compound; space group; case; experiment; theory; V/N [Å^3/atom]
Zr-Pd-Zn compound Zr3Pd2Zn; No. 99; -; -; MACE-MPA-0 (machine-learned potential); 18.8
GaAlS3 (gallium aluminum sulfide); No. 36; -; -; DFT (LDA); 18.8
ferruccite (NaBF4); Cmcm; -; volume = 12.11 Å³/atom (diffraction); PET-MAD-S 1.6 (machine-learned potential); 11.6
PbSiO3 (lead metasilicate); No. 221; -; PbSiO3 (P2/c): volume = 14.93 Å³/atom (diffraction); DFT (r2SCAN); 10.2
BaNiCl6; R-3m; -; -; r2SCAN+rVV10; 23.7
BeHg4Se5 (beryllium mercury selenide); No. 82; -1% biaxial strain in the (001) plane; -; hybrid DFT (HSE06); 26.1
BaSiSe3; No. 12; -; -; DFT (r2SCAN); 29.2
Co10SiGe; No. 12; -; -; r2SCAN+rVV10; 11.0
Ca2AlGaO5 (calcium aluminum gallium oxide); No. 8; -; -; SevenNet-l3i5 (machine-learned potential); 12.2
Cs2Na2Mg4As3P; No. 107; -; -; PET-MAD-S 1.6+D3(BJ) (machine-learned potential); 27.5
Cd5HgSe4Te2; No. 156; -; -; DFT (LDA); 29.3
V-Cu compound V3Cu4; No. 191; -; -; PET-MAD-S 1.6 (machine-learned potential); 12.7